Formula & Space group & Case & Functional & Remark & Result & experiment \\
\hline
Al2Fe3 & Fdd2 & - & CHGNet 0.3.0 (machine-learned potential) & - & average volume per atom 12.1 Å^3/atom & - \\
PbS5Sr4 & I4/m & - & r²SCAN & doubtful & electron effective mass m* 0.46 m_0 & - \\
Al4AsGa3P6 & R3m & neutral Ga-site vacancy (next to 3 As and 1 P), 56-atom supercell & HSE & doubtful: the moment doesn't fit the electron count, so bands are partly filled on this k-mesh & calculated width of the largest electronic gap close to EF 0.717 eV; calculated HOMO-LUMO energy gap ΔEHL 0.000 eV; net μ_spin per cell 1.5 μB; max. atomic spin moment ms 0.317 μB & - \\
BaGa2Si2Sr2 & Immm & (010) slab, 12.1 Å thick layer & r²SCAN & - & electronic DOS in a window of about ±0.2 eV centered on the Fermi energy 0.490 states/eV per atom & - \\
Cu3Ni & P-6m2 & (11-20) slab, 5.0 Å thick layer & HSE & doubtful: the cells may be in different spin or electronic states, so their differences needn't come from the stated change & net magnetization 0.26 μB per atom & - \\
CdGePAs & Cc & - & SevenNet-0 (machine-learned potential) & - & arithmetic mean of the Voigt and Reuss shear moduli 16.95 GPa; VRH-averaged elastic modulus E 46.18 GPa; Poisson's ratio (Hill) 0.362; polycrystalline P-wave velocity 4.007 km s⁻¹; polycrystalline shear wave velocity 1.861 km s⁻¹; Debye temperature from elastic wave velocities 214.3 K & - \\
CuNb3Ru4 & I4/mmm & - & GGA-PBEsol & - & elastic stiffness constant C33 371.1 GPa; elastic stiffness constant C44 106.4 GPa; Poisson's ratio (Hill) 0.324; polycrystalline P-wave velocity 6.061 km s⁻¹; polycrystalline shear wave velocity 3.093 km s⁻¹; Debye temperature from elastic wave velocities 420.7 K & - \\
Co2B & I4/mcm & Al substituting for B, 1 in 8 & PBEsol+DMFT & - & largest lasting magnetic moment of any d shell in the paramagnetic regime 0.508 μB; maximum instantaneous local moment of a d shell 1.514 μB & - \\
Ge4Ni6Ti & P-6m2 & - & r²SCAN & - & electronic DOS in a window of about ±0.4 eV centered on the Fermi energy 0.562 states/eV per atom & - \\
HgTl & Pm-3m & - & vdW-DF & - & electronic DOS in a window of about ±0.2 eV centered on the Fermi energy 0.568 states/eV per atom; average Fermi velocity 10.29 10⁵ m/s & - \\
IrGe & Pnma & - & DFT-LDA & - & enthalpy of formation -0.34 eV atom⁻¹ & formation enthalpy = -66.2 kJ/mol, or -0.343 eV per atom (by direct synthesis calorimetry) \\
AlCNNb & P3m1 & (11-20) slab, 9.7 Å thick layer & r²SCAN & - & mean distance to the closest neighbouring atom 1.934 angstrom; z_max − z_min of the slab's atomic positions 8.342 angstrom; closest atom–atom distance 1.824 angstrom & - \\
Ag3PdSc4 & P4/mmm & (110) slab, 11.8 Å thick layer & HSE & - & work function Φ 3.54 eV & - \\
CuInNi2 & I-4m2 & neutral In-site vacancy, 32-atom simulation cell, with respect to the elemental phases & SevenNet-0 (machine-learned potential) & - & formation energy E_f 1.74 eV & - \\
BaLuNiO5Yb & Imm2 & - & GGA-PBEsol & 4f moments left out & net magnetization 0.12 μB per atom & - \\
Cd2OS & Cm & substitutional Se impurity at the S site (site 1 of 2), 25% Se-doped & r2SCAN0 & - & calculated width of the largest electronic gap close to EF 1.891 eV; calculated HOMO-LUMO energy gap ΔEHL 1.891 eV & - \\
YSc2GaN4 & Pm & - & HSE & - & lattice parameter a 4.828 angstrom; b 3.586 angstrom; lattice parameter c 6.404 angstrom & - \\
Cd6S5Se & P2/m & neutral interstitial H, 48-atom supercell & r²SCAN & - & max. displacement of host atoms 0.309 angstrom & - \\
Al2Mn & Fddd & (010) slab, 7.9 Å thick layer & GGA-PBEsol & - & mean distance to the closest neighbouring atom 2.513 angstrom; z_max − z_min of the slab's atomic positions 7.097 angstrom; closest atom–atom distance 2.481 angstrom & - \\
tetragonal Fe2B & I4/mcm & neutral B-on-Fe antisite, 24-atom cell & GGA-PBEsol & - & average outward breathing displacement of the defect's nearest neighbours -0.022 angstrom; max. displacement of host atoms 0.163 angstrom & - \\
NiRu6Ta5 & Immm & neutral Ni antisite on the Ru site (next to 1 Ni, 5 Ru and 7 Ta), 24-atom simulation cell, with respect to the elemental phases & r2SCAN+rVV10 & - & formation energy E_f 0.64 eV & - \\
CdCl6V2 & C2/m & two-dimensional crystal, 1-layer & HSE & not the ground state & electron affinity χ 2.87 eV & - \\
ordered Mg0.5Zn0.5S0.75Se0.25 & R3m & substitutional Cd impurity at the Zn site (next to 4 S), 1 out of 8 & optB88-vdW & - & calculated width of the largest electronic gap close to EF 1.875 eV; calculated HOMO-LUMO energy gap ΔEHL 1.875 eV & - \\
ordered In1.5Ga0.5S2Te & Cm & neutral native S interstitial, 30-atom supercell & r²SCAN & - & max. displacement of host atoms 1.044 angstrom & - \\